Simulation summary

Compound, Space group, Theory, Result, expt.
SnTa2O6, C2/c, HSE06, calculated minimum direct energy gap 3.14 eV; bandgap calculated with spin–orbit coupling (SOC) 3.10 eV; ρ_calc 8.18 g cm⁻³; energy relative to competing phases -17 meV per atom, -
Sr3Hf2O7, Ccce, r²SCAN, calculated minimum direct energy gap 4.83 eV, -
Li4NCl, R-3m, HSE06, calculated minimum direct energy gap 3.09 eV; ρ_calc 1.72 g cm⁻³; energy relative to competing phases -7 meV per atom, -
Sr2LaSbO6, P2_1/c, HSE06, calculated minimum direct energy gap 5.79 eV; ρ_calc 5.89 g cm⁻³; energy relative to competing phases -6 meV per atom, "Sr2LaSbO6 (cubic, Fm-3m): density = 5.91 g/cm³"
Na3BS3, C2/c, HSE06, calculated minimum direct energy gap 3.75 eV, -
lithium bismuthate, Pccn, r2SCANh, calculated minimum direct energy gap 1.53 eV; bandgap calculated with spin–orbit coupling (SOC) 1.57 eV; ρ_calc 7.58 g cm⁻³; energy relative to competing phases 2 meV per atom, "optical gap = 1.8 eV (diffuse reflectance), band gap = 1.63 eV"
Sc2SeS2, Immm, HSE06, calculated minimum direct energy gap 2.58 eV, -
potassium triniobate, P2_1/c, HSEsol, calculated minimum direct energy gap 4.60 eV; bandgap calculated with spin–orbit coupling (SOC) 4.51 eV; ρ_calc 4.80 g cm⁻³; energy relative to competing phases 40 meV per atom, "KNb3O8 (Cmcm): optical gap = 3.06 eV (solid-state synthesis, photocatalyst powder)"
Sr5Nb4O15, P-3m1, r²SCAN, calculated minimum direct energy gap 3.19 eV; bandgap calculated with spin–orbit coupling (SOC) 3.13 eV, "Sr5Nb4O15 (P-3c1): band gap = 4.04 eV (powder, diffuse reflectance onset), optical gap = 4.04 eV (at an unstated temperature, from the onset of diffuse reflectance, on a powder)"
Ti3SnO8, P2, PBEsol, calculated minimum direct energy gap 2.56 eV, -
RbInTe2, I4/mcm, HSE06, calculated minimum direct energy gap 2.19 eV, -
Rb2InTe2, P2_1/c, r2SCAN+rVV10, calculated minimum direct energy gap 1.35 eV, -